First-principles data

compound, symmetry, system, method, remark, enthalpy of formation [eV atom⁻¹], experiment
IrPdGe, P4/nmm, -, DFT-LDA, doubtful: it includes the strain energy of another functional's geometry, -0.23, -
Ta2ZrCN2, Pm, -, DFT (PBE), -, -0.91, -
WSi2O6, C222, -, r2SCAN meta-GGA, doubtful: it includes the strain energy of another functional's geometry, -2.47, -
Sn2Si7C, P1, -, PW91, doubtful: it includes the strain energy of another functional's geometry, 0.26, -
zinc-blende CrSb, F-43m, -, DFT-LDA, doubtful: it includes the strain energy of another functional's geometry, 0.93, "CrSb (P63/mmc): formation enthalpy = -5.999 kJ/mol (powder, 298 K, high-temperature direct synthesis calorimetry)"
AlGaSe3, C2/m, -, DFT (PBEsol), -, -0.57, -
LuScTa2O8, Cm, -, r2SCAN meta-GGA, doubtful: it includes the strain energy of another functional's geometry, -3.38, -
AlSbP2I2, P2/m, -, PET-MAD-S 1.6 (machine-learned potential), doubtful: it relaxed to a cell whose proportions differ from the given one's by over 8%, -0.06, -
β-PtO2, Pnnm, -, SevenNet-l3i5 (machine-learned potential), -, -0.45, PtO2 (phase not stated): formation enthalpy = -133.3 kJ/mol
Al2GaP3, Imm2, -, RPBE+D3, doubtful: it includes the strain energy of another functional's geometry, -0.57, -
PdNi, R-3m, -, PET-OMat-S (machine-learned potential), -, 0.05, -
ScSbSe2Te, R3m, -, PBE+D3(BJ), -, -0.81, -
AuCuSn, I4/mmm, -, DFT (PBE), -, -0.11, -
AlTiTaO6, P42nm, -, MACE-MPA-0+D3(BJ) (machine-learned potential), -, -3.15, -
YSc3AlN5, Cm, -, PET-OMAD-S (machine-learned potential), -, -1.79, -
GaAl3As3Sb, Ima2, -, LAK, -, -0.45, -
InGaAlAs3, P3m1, -, DFT (PBE), -, -0.32, -
HgZnGa4S8, C2, -, DFT (PBE), -, -0.62, -
Pd4Ni3, R-3m, FM state, DFT (PBE), doubtful: it includes the strain energy of another functional's geometry, 0.07, -
AuAg, Fd-3m, -, DFT (PBE), -, -0.04, "Ag0.5Au0.5 (alloy, Fm-3m): formation enthalpy = -0.95 kcal/mol, or -0.0412 eV/atom (solid solution)"
V2CrAu, P4/mmm, -, MACE-MPA-0 (machine-learned potential), doubtful: it relaxed to a cell whose proportions differ from the given one's by over 8%, -0.01, -
Sr2HfZrO6, P4/mmm, -, LAK, -, -3.68, -
LiMnAs, P4/nmm, -, DFT (PBE), -, -0.46, -
Ba2SrZrTi2O9, Cmmm, -, MACE-MPA-0 (machine-learned potential), -, -3.27, -
K2Fe5Sn3, I4/mmm, -, DFT (PBE), -, 0.14, -
Ba3HfF10, Pmmm, -, BLYP, doubtful: it includes the strain energy of another functional's geometry, -4.06, -
LiCaAgAl, F-43m, -, SevenNet-l3i5 (machine-learned potential), -, -0.22, -
PbAl2TiO6, R32, -, DFT (PBE), -, -2.35, -
ordered Ge0.75Si0.25, P3m1, -, DFT (PBE), -, 0.02, -
ordered InSb0.25P0.75, P-43m, -, DFT-LDA, -, -0.14, -
Pd4Se, P-421c, -, AM05, doubtful: it includes the strain energy of another functional's geometry, -0.16, -
Ir2ZnGa2, I4/mmm, -, SevenNet-l3i5 (machine-learned potential), -, -0.09, -